We ran rev-vdW-DF2 on trigonal Se (P3121) (-1% biaxial strain in the (0001) plane) and found that its energy difference ΔE with respect to the unstrained lattice is 1.046 meV/atom and its mean in-plane stress (negative in compression) is -0.279 GPa. When B31 nickel monosilicide (-1% (100) biaxial strain) is calculated with PET-OMAD-S (machine-learned potential), the lowest optical-branch frequency at the BZ center (negative for an imaginary mode) is 162.0 cm⁻¹. When hafnium germanate (HfGeO4) (Cmmm) is calculated with PBEsol on HSE06 bands + spin-orbit coupling, the directionally averaged electron mobility at 300 K is 209.9 cm²/Vs. When rhombohedral lanthanum aluminate (R-3c) (+2.4% (10-10) biaxial strain) is calculated with r²SCAN (remark: doubtful: a label or description may not fit the structure that was computed), the in-plane (⊥ c) lattice thermal conductivity at 300 K is 8.617 W/(m K) and the c-axis κ_lat at 300 K is 8.748 W/(m K). In experiments on unstrained LaAlO3 (R-3c), the thermal conductivity is 9 W/(m K) (295 K) and the thermal conductivity is 11.5 W/(m K) (295 K, dc heated bar). We ran DSH on Bi2Cu2O2SSe (P4mm) and found that its calculated band gap is 1.41 eV. In experiments on BiCuOS0.5Se0.5 (alloy, P4/nmm), the band gap is 0.89 eV (infrared diffuse reflectance). When Ca2Sc3GaTe8 (Pm) is calculated with r²SCAN, the hole effective mass mh* harmonically averaged over directions is 0.527 m_e. When YRuPdSi2 (I-4m2) is calculated with PET-OMat-S (machine-learned potential), the lowest optical-branch frequency at the BZ center (negative for an imaginary mode) is 128.2 cm⁻¹. We ran PET-OMat-S (machine-learned potential) on SnO (P213) and found that its cell volume per atom is 18.8 Å3/atom. As measured, SnO (P4/nmm) has a volume of 17.46 Å³/atom (diffraction). We ran GGA-PBEsol on Ba2LaNbO6 (R-3) (-0.8% biaxial strain in the (0001) plane) and found that its lowest optical-branch frequency at the BZ center (negative for an imaginary mode) is -31.82 cm⁻¹, its relative permittivity εr (electronic contribution, averaged over directions) is 4.939, its directionally averaged long-wavelength refractive index is 2.222 and its birefringence Δn (ne − no) is -0.028. When TaV2TiSi4 (Pmm2) is calculated with GGA-PBEsol, the lowest optical-branch frequency at the BZ center (negative for an imaginary mode) is 129.5 cm⁻¹, the e-ph coupling constant is 0.394 and the electron mean free path at 300 K is 6.895 nm. We ran r²SCAN+SOC on In2GaAlAs3P (Cm) (+2% biaxial strain in the (001) plane, other dimensions held) and found that its calculated smallest direct gap is 0.663 eV. When CdScNaF6 (P3) is calculated with r²SCAN, the enthalpy of formation is -3.38 eV per atom. When NiIrCa2 (R3m) is calculated with optB88-vdW, the net magnetic moment μ is 0.00 μB per atom. We ran GAM on Pb4SrS5 (Immm) and found that its cell volume per atom is 28.7 Å3/atom. We ran HSE on barium metaphosphate (BaP2O6) (P-31m) (remark: doubtful: it includes the strain energy of another functional's geometry) and found that its enthalpy of formation is -2.45 eV per atom. We ran PBE0 on CaMg5Se6 (C2/m) (+1% biaxial strain in the (100) plane) and found that its calculated band gap is 3.61 eV. We ran PET-OMat-S (machine-learned potential) on In2AsPSe6Te2 (P1) (remark: without LO-TO splitting) and found that its top zone-centre optical mode is 389 cm⁻¹. When SnPbNa2Cl6 (R3) is calculated with HSE, the calculated smallest direct gap is 4.259 eV and the hole effective mass mh* harmonically averaged over directions is 1.150 m_e. When AlMoNbW (P4mm) is calculated with vdW-DF3-opt1, the electronic density of states near the Fermi level (within about 0.2 eV) is 0.895 states/eV per atom. When TaCsOI3Br (P1) is calculated with rVV10, the enthalpy of formation is -1.65 eV per atom. When strontium thioaluminate (SrAl2S4) (Cccm) is calculated with GGA-PBEsol, the calculated smallest direct gap is 3.821 eV. When In3Pd3Pt3Sc2Zr (Imm2) (ε_biax = +2% in the (100) plane, all other strains zero) is calculated with GGA-PBEsol, the calculated band gap is 0.00 eV. We ran MACE-MPA-0 (machine-learned potential) on NiAuSb (F-43m) and found that its enthalpy of formation is -0.10 eV per atom. When PbCa3S4 (P4/mmm) is calculated with DD-RSH-CAM, the calculated band gap is 1.91 eV.